Calculated properties

CoPd$_2$PtTe$_6$ [R$\bar{3}$], at 1 GPa
functional: SOGGA
DOS near E$_F$ (about ±0.2 eV): 0.466 states/eV per atom

Ru$_6$Cd$_5$P [Immm]
functional: GGA-PBEsol
magnetic moment per atom: 0.1 μB per atom

chalcopyrite ZnSnAs$_2$, +0.75% biaxial strain in the (001) plane
functional: HSE
atomic volume: 26 Å³ per atom
observed: unstrained ZnSnAs2 (I-42d): volume 25.04 Å³/atom (diffraction)

Rb3TcO4 [I-42m], +1% uniaxial strain along [100]
functional: r²SCAN
atomic volume: 21 Å³ per atom